| compound | space group | system | observed | functional | remark | result |
|---|---|---|---|---|---|---|
| ZrN | P63/mmc | neutral interstitial H (H(i)), +0.8% biaxial (0001) strain, 36-atom supercell, Zr-rich conditions | - | LDA | doubtful: it includes the strain energy of another functional's geometry | E_form 0.22 eV |
| GaAlN2 | Cm | Sn substitutional on Al (SnAl) (site 2 of 3), 16.7% Sn doping | - | GGA-PBEsol | - | lattice parameter a 11.76 Å; unit-cell parameter b 3.192 Å; unit-cell parameter c 7.584 Å; average bond length at the dopant site (4 nearest neighbors) 2.116 Å; relative change in volume per atom 4.688 % |
| CdTiCl6 | C2 | atomically thin sheet, layer number N = 1 | - | LDA | - | cleavage energy Ecl 0.17 J/m^2 |
| KNiS2 | C2/c | - | - | GGA-PBE | - | closest atom–atom distance 2.166 Å |
| (11-20)-oriented AlZr surface | P-6m2 | 10.8 Å thick layer | - | r²SCAN | - | density of electronic states g(E) within roughly 0.2 eV on either side of the Fermi level 0.685 states/eV per atom |
| cinnabar-type CdTe | P3221 | (10-10) surface, 13.3 Å film | CdTe (F-43m): electron affinity = 4.28 eV | GGA-PBEsol | - | E_vac − E_CBM 3.32 eV |
| Zn2SnSiO6 | R3 | In substitutional on Zn (InZn) (3-fold site), 1 out of 8 | - | GGA-PBE | - | substitutional energy 1.32 eV |
| PtPdSi2 | P21/m | neutral Pd vacancy (VPd), periodic cell with 32 atoms | - | GGA-PBE | - | density of electronic states g(E) within roughly 0.4 eV on either side of the Fermi level 0.263 states/eV per atom |